Calculated properties

NaH2(BH4) in Fdd2; HSE; volume: 10.8 Å³ per atom
L12 TiAl3 in Pm-3m; r²SCAN; bulk modulus: 116 GPa [lab value: TiAl3 (I4/mmm): bulk modulus = 97 GPa (ultrasonic pulse echo)]
LiCrVF6 in P-31c; r²SCAN+U; largest atomic moment: 2.48 μB; magnetisation: 0.72 T; lead of parallel spins over the best other order: 6 meV per magnetic atom
Bi2Sc2Hf3S12 in P1; r²SCAN+rVV10; density: 5.36 g/cm³; energy above competing phases: 52 meV/atom; cohesive energy: 5.22 eV/atom
L12 Ni3Pt in Pm-3m; GGA-PBE; net magnetic moment: 0.61 μB per atom [lab value: saturation moment per atom = 0.415 μB (Cu3Au type, 0 K, ordered state)]
4H-SrMnO3 in P63/mmc, element: Li; r²SCAN+U; mean binding energy of Li in the voids: 1.51 eV per atom; mean voltage on filling with Li: 1.51 V; swelling on filling with Li: 4.9 %; Li atoms taken up per formula unit: 0.25; energy above rivals once filled with Li: 46 meV per atom
LaMnAsO6 in P312; r²SCAN; density: 5.50 g/cm³; energy above competing phases: 31 meV/atom; cohesive energy: 5.39 eV/atom
Li2MnSiO4 in I-42m; r²SCAN; net magnetic moment: 0.00 μB per atom